Calculated properties

compound & symmetry & theory & remark & highest zone-center phonon [cm-1] & experimental value \\
\hline
CsCu$_{3}$O$_{2}$ & P$\bar{3}$m1 & r2SCAN & without LO-TO splitting & 626 & - \\
Na$_{2}$ZnSiO$_{4}$ & Pc & r2SCAN+rVV10 & without LO-TO splitting & 963 & - \\
B1 SrO & - & r2SCAN0 & without LO-TO splitting & 224 & highest zone-centre phonon 227 cm⁻¹ (infrared dielectric response) \\
Ba2BiTaO6 & C2/m & r2SCAN0 & without LO-TO splitting & 809 & - \\
low-temperature La$_{2}$WO$_{6}$ & - & HSE06 & without LO-TO splitting & 899 & - \\
calcium-ferrite-type CaGa2O4 & Pnma & r2SCAN0 & without LO-TO splitting & 712 & - \\
Bi$_{2}$TiO$_{5}$ & Cmc2$_{1}$ & HSE06 & without LO-TO splitting & 906 & - \\
Rb$_{2}$CuTaS$_{4}$ & Fddd & HSEsol & without LO-TO splitting & 449 & - \\
NaGaO$_{2}$ & R$\bar{3}$m & r2SCANh & without LO-TO splitting & 593 & - \\
Gd$_{2}$Sn$_{2}$O$_{7}$ & Fd$\bar{3}$m & r2SCAN & without LO-TO splitting & 733 & highest zone-centre phonon 741 cm⁻¹ (Raman) \\
Li11TiBi5 & Cm & r2SCAN & without LO-TO splitting & 392 & - \\
π-GdBO$_{3}$ & C2/c & r2SCAN & without LO-TO splitting & 1186 & - \\
Zn$_{5}$SeS$_{4}$ & I$\bar{4}$ & r2SCANh & without LO-TO splitting & 336 & - \\
Ga$_{2}$SeS & P$\bar{3}$m1 & r2SCAN+D4 & without LO-TO splitting & 343 & GaSe0.5S0.5 (alloy, layered hexagonal, P63/mmc): highest zone-centre phonon 340 cm⁻¹ (Raman spectroscopy) \\
MgCdO2 & R-3m & HSEsol & without LO-TO splitting & 532 & - \\
Rb$_{2}$Mo(O$_{2}$)$_{4}$ & P2$_{1}$/c & r2SCANh & without LO-TO splitting & 976 & - \\